Task: estimate the HSE result for Na2TiO3 (C2/c).
Answer: theoretical least direct gap 5.07 eV

Q: What does HSE give for Na6SrBr8 (Fm-3m, No. 225)?
A: The theoretical least direct gap is 5.50 eV.

Q: What does HSE give for ScB3O6 (C2)?
A: The theoretical least direct gap is 6.53 eV.

Task: estimate the HSE result for Zn5Se4S (R3m, No. 160).
Answer: theoretical least direct gap 2.37 eV, theoretical band gap with spin-orbit coupling 2.23 eV, density 4.97 g/cm³ and energy above competing phases 8 meV/atom
Measurements on ZnS0.2Se0.8 (P63mc) find a band gap of 2.84 eV (nanostructure, UV-vis absorption edge).

Q: What does HSE give for NaGeTaO5 (C2/c, No. 15)?
A: The theoretical least direct gap is 5.16 eV and the theoretical band gap with spin-orbit coupling is 5.14 eV.

Q: What does HSE give for anti-bixbyite Mg3N2?
A: The theoretical least direct gap is 2.75 eV.
In experiments on it, the band gap is 2.8 eV.

Q: What does HSE give for AgCd2GaTe2S2 (Fmm2, No. 42)?
A: The theoretical least direct gap is 1.50 eV and the theoretical band gap with spin-orbit coupling is 1.31 eV.

Task: estimate the HSE result for Ba2MnB6O12 (R-3, No. 148).
Answer: theoretical least direct gap 5.31 eV and theoretical band gap with spin-orbit coupling 5.06 eV